{"compound": "tetragonal CdHgTe2", "space_group": "P-4m2", "system": "ε = +2% along [100], all other strain components zero", "method": "HSE06", "calculated minimum direct band gap [eV]": 0.466}
{"compound": "monoclinic indium disilicate", "space_group": "C2/m", "system": "at p = 6 GPa", "method": "LDA", "calculated minimum direct band gap [eV]": 3.080}
{"compound": "HfSi2O6", "space_group": "C2", "method": "r²SCANh", "calculated minimum direct band gap [eV]": 6.831}
{"compound": "tetragonal Ag3Cu3N2", "space_group": "P-4m2", "system": "ε_[110] = -0.75%, uniaxial", "method": "r2SCAN", "calculated minimum direct band gap [eV]": 0.694}
{"compound": "39R-SiC", "space_group": "R3m", "system": "+4.5% biaxial strain in the (0001) plane, other dimensions held", "method": "GFN1-xTB (tight binding)", "calculated minimum direct band gap [eV]": 2.894, "expt.": "unstrained SiC (3C, F-43m): smallest direct gap 6.0 eV (298 K)"}
{"compound": "hexagonal Sc5C3N", "space_group": "P63mc", "method": "r2SCAN", "remark": "doubtful: the gap is so narrow that the bands may be crossed or inverted", "calculated minimum direct band gap [eV]": 0.059}
{"compound": "orthorhombic Ga3AlAs3P", "space_group": "Amm2", "method": "LDA", "calculated minimum direct band gap [eV]": 0.790}
{"compound": "defect chalcopyrite ZnGa2S4", "space_group": "I-4", "method": "HSE06@PBE", "calculated minimum direct band gap [eV]": 3.522}
{"compound": "trigonal selenium", "space_group": "P3121", "system": "(0001) plane strained biaxially by +1.5%, remaining dimensions unchanged", "method": "LDA", "calculated minimum direct band gap [eV]": 0.488, "expt.": "unstrained Se (P3221): smallest direct gap 1.95 eV (at an unstated temperature)"}
{"compound": "rock-salt scandium nitride", "method": "HSE06", "remark": "doubtful: the step to a band edge, which was taken from another method's bands, may not hold here", "calculated minimum direct band gap [eV]": 1.976, "expt.": "smallest direct gap 2.1 eV (rock-salt)"}
{"compound": "orthorhombic HfZr2TiO8", "space_group": "Pmm2", "method": "optB88-vdW", "calculated minimum direct band gap [eV]": 2.363}
{"compound": "La2WO6", "space_group": "P212121", "method": "PBE0@PBE", "calculated minimum direct band gap [eV]": 5.890}
{"compound": "HfZr3Se8", "space_group": "P-4m2", "system": "at 1 GPa", "method": "GFN1-xTB (tight binding)", "calculated minimum direct band gap [eV]": 0.504}
{"compound": "tetragonal KC", "space_group": "I41/acd", "method": "B3LYP", "calculated minimum direct band gap [eV]": 4.973}
{"compound": "monoclinic Ba2LaNbO6", "space_group": "C2/m", "method": "HSE06@PBE", "calculated minimum direct band gap [eV]": 5.137}
{"compound": "tetragonal KLaSn2O6", "space_group": "P4/mmm", "method": "HSE06@PBE", "calculated minimum direct band gap [eV]": 3.663}
{"compound": "orthorhombic AsTaO4", "space_group": "Cmmm", "system": "Cmmm starting structure", "method": "RPBE", "calculated minimum direct band gap [eV]": 1.252}
{"compound": "Ca3P2", "space_group": "P-3m1", "system": "-1% uniaxial strain along [11-20]", "method": "PBEsol", "calculated minimum direct band gap [eV]": 1.777}
{"compound": "triclinic lead oxalate", "space_group": "P-1", "system": "biaxially strained by -0.5% in the (001) plane", "method": "rev-vdW-DF2", "calculated minimum direct band gap [eV]": 2.711}
{"compound": "tetragonal Cd2TeSe", "space_group": "P-4m2", "system": "biaxially strained by -2.4% in the (110) plane", "method": "PBEsol+D3(BJ)", "calculated minimum direct band gap [eV]": 0.289}
{"compound": "La2GeBr2", "space_group": "R-3m", "method": "HSE06", "calculated minimum direct band gap [eV]": 0.763}
{"compound": "monoclinic OsSbS", "space_group": "P21/c", "system": "ε = +4.5% along [100], all other strain components zero", "method": "HSE06@PBE", "calculated minimum direct band gap [eV]": 1.785, "expt.": "unstrained OsSbS (P21/c): band gap 1.2 eV (powder, 300 K, handbook value)"}
{"compound": "orthorhombic Ca2BeF6", "space_group": "Immm", "method": "PBE0@PBE", "calculated minimum direct band gap [eV]": 9.088}
{"compound": "monoclinic BaCaMg4Sb4", "space_group": "P2/m", "method": "rSCAN", "calculated minimum direct band gap [eV]": 1.156}
{"compound": "tetragonal Ba2TiSnO6", "space_group": "P4/mmm", "method": "PBE+U", "calculated minimum direct band gap [eV]": 2.841}
{"compound": "rhombohedral Sc2InAlO6", "space_group": "R3", "method": "PBEsol", "calculated minimum direct band gap [eV]": 3.571}
{"compound": "monoclinic YInSi2O7", "space_group": "C2", "method": "HSE06", "calculated minimum direct band gap [eV]": 5.243}
{"compound": "Ta2O5", "space_group": "Pmmn", "method": "HSE06@PBE", "calculated minimum direct band gap [eV]": 4.624, "expt.": "Ta2O5 (Amm2): band gap 4.0 eV (powder, diffuse reflectance)"}
{"compound": "alpha-SnO", "space_group": "P4/nmm", "method": "LDA", "remark": "doubtful: the gap is so narrow that the bands may be crossed or inverted", "calculated minimum direct band gap [eV]": 1.885, "expt.": "smallest direct gap 2.27 eV"}
{"compound": "rhombohedral Al2PAs", "space_group": "R3m", "system": "(0001) plane strained biaxially by +3%, remaining dimensions unchanged", "method": "PBE", "calculated minimum direct band gap [eV]": 1.651}
{"compound": "orthorhombic germanium monosulfide", "space_group": "Pnma", "system": "at the lattice parameters of GeSe", "method": "r2SCAN", "calculated minimum direct band gap [eV]": 1.783, "expt.": "GeS (layered orthorhombic, Pnma): smallest direct gap 1.66 eV (nanostructure, 300 K, photoluminescence)"}
{"compound": "In2GaAlO6", "space_group": "Cm", "system": "+2% biaxial strain in the (001) plane, other dimensions held", "method": "PBEsol", "calculated minimum direct band gap [eV]": 1.374}